Compound, Space group, Theory, Remark, Calculated energy band gap [eV], measured
GdHCl2, P63/mmc, hybrid DFT (HSE06), -, 5.34, -
Mg2ZnS3 (magnesium zinc sulfide), "Cc, #9", hybrid DFT (HSE06), -, 4.12, -
Bi5O4F7, "Aea2, #41", DFT (r2SCAN), -, 3.65, -
CuGaSeS, "I212121, #24", r²SCANh, -, 1.66, CuGaSeS (I-42d): optical gap = 1.92 eV (absorption)
Sn2As2Te5, P-3m1, hybrid DFT (HSE06), -, 0.29, -
Ca5SiO4(PO4)2, "P212121, #19", hybrid DFT (HSE06), -, 6.63, "Ca5SiO4(PO4)2 (Pnma): optical gap = 5.16 eV (powder, diffuse reflectance)"
Li2Ti3O7, P21/m, hybrid DFT (HSE06), -, 4.81, -
Ba3(BO3)As, "P63/mmc, #194", DD-RSH-CAM with spin-orbit coupling, -, 2.82, -
ordered Ga0.75Al0.25P, "I-42m, #121", hybrid DFT (HSE06), -, 2.28, -
La2GdO3, P-3m1, r²SCAN+rVV10, -, 0.00, -
Ga3VO6 (gallium vanadium oxide), "Ia-3, #206", r²SCAN+U, -, 1.80, -
chalcopyrite MgSiP2, "I-42d, #122", GW (G0W0@r²SCAN), -, 2.34, band gap = 2.03 eV (chalcopyrite)
PrAsO3, "P21/m, #11", DD-r²SCANH, 4f levels left out, 4.73, -
RbEr2Cu3Se5, Cmcm, hybrid DFT (HSE06), 4f levels left out, 2.04, -
Ba8HfTi7O24, I4mm, r²SCAN+rVV10, -, 2.26, -
K4ThO4 (potassium thorium oxide), "P-421c, #114", hybrid DFT (HSE06), -, 3.70, -
Cd3BeTe4 (cadmium beryllium telluride), "I-42m, #121", hybrid DFT (HSE06), -, 2.04, -
Co2Sn3S3 (cobalt tin sulfide), "R-3, #148", hybrid DFT (HSE06), -, 0.98, -
CdGeP2 chalcopyrite, -, DD-r²SCANH with spin-orbit coupling, -, 1.77, band gap = 1.8 eV (0 K)
Ca2MgO3 (calcium magnesium oxide), "P-3m1, #164", PBE0, -, 6.48, -
Cs2SnTe4 (cesium tin telluride), "Pnma, #62", G0W0 with spin-orbit coupling, -, 1.35, -
Cu4Mo5O17 (copper molybdenum oxide), "P-1, #2", HSEsol, -, 1.87, -
CoRu6Ga, P4/mmm, DFT (r2SCAN), -, 0.00, -
Ba2TeF2, "I4/mmm, #139", hybrid DFT (HSE06), -, 3.20, -
ordered GeSe0.75S0.25, "Pmn21, #31", hybrid DFT (HSE06), -, 1.17, "GeSe0.75S0.25 (alloy, Pnma): band gap = 1.27 eV (nanostructure, diffuse reflectance)"
K4UO5, P-1, DD-r²SCANH with spin-orbit coupling, -, 5.58, -
rhombohedral perovskite KNbO3, -, hybrid DFT (HSE06), -, 3.67, -
TaSbO5, "C2/c, #15", hybrid DFT (HSE06), -, 4.40, -
CaPdF4 (calcium palladium fluoride), "I4/mcm, #140", hybrid DFT (HSE06), -, 3.43, -
La24YGa7O48, Cm, r²SCANh, -, 5.19, -
cubic ZnO2, -, r²SCANh, -, 4.06, "ZnO2 (Pa-3): band gap = 4.5 eV (nanostructure, optical measurement)"
Ag8Hg3MnGe4O16, "Imm2, #44", hybrid DFT (HSE06), -, 0.00, -